Computed values

According to r2SCAN, Be15CrS16 [R3m] has a volume per atom of 15 Å3/atom.
As measured, In0.5Ga0.5N (alloy, wurtzite, P63mc) has a band gap of 1.75 eV (film, 295 K, optical absorption). At the HSE06 level, InGaN2 [Pmc2_1] shows a computed minimum direct energy gap of 1.63 eV, a ρ of 6.64 g/cc and an energy relative to competing phases of 70 meV atom⁻¹.
As measured, Sc2Se3 (Fddd) has a density of 4.55 g/cm³ (Sc2S3 type, orthorhombic, 298 K) and a cohesive energy of 4.91 eV per atom (heats of formation). At the r2SCAN level, scandium(III) selenide (Sc2Se3) [Fddd] shows a ρ of 4.48 g/cc, an energy relative to competing phases of -100 meV atom⁻¹ and a cohesive energy (E_coh) of 5.10 eV/atom.
According to r2SCANh, a neutral O vacancy in Li2NiO2 [P-3m1] (O-rich) has a formation energy E_f of 5.9 eV.
At the r2SCAN level, the (01-15) surface of Ba3Mn2O8 [R-3m] shows a surface energy of 0.6 J/m2.
According to HSE06, monazite holmium orthophosphate (remark: 4f levels left out) has a computed minimum direct energy gap of 7.89 eV and a bandgap calculated with spin–orbit coupling (SOC) of 7.84 eV.
At the r2SCANh level, La8InAl7O24 [Pm-3m] shows a net magnetization of 0.0 μB/atom.
At the r2SCAN+rVV10 level, HgZn3Te4 [P-43m] shows a K0 of 50 GPa.
According to HSE06, Cu2HgIn2S5 [Cm] has a computed minimum direct energy gap of 0.80 eV, a bandgap calculated with spin–orbit coupling (SOC) of 0.79 eV, a ρ of 5.32 g/cc and an energy relative to competing phases of 10 meV atom⁻¹.
According to HSE06, In6ReO12 [R-3] has a maximum local moment m_max of 0.45 μ_B, a saturation magnetization of 0.00 T and an E(lowest non-FM order) − E(FM) of -1 meV per magnetic atom.
According to r2SCAN+rVV10, Th5AsSe4 [Immm] has a formation enthalpy of -1.7 eV/atom.
According to r2SCAN+rVV10, Ag2In2TeSe3 [C2] has a ρ of 5.80 g/cc, an energy relative to competing phases of 8 meV atom⁻¹ and a cohesive energy (E_coh) of 3.23 eV/atom.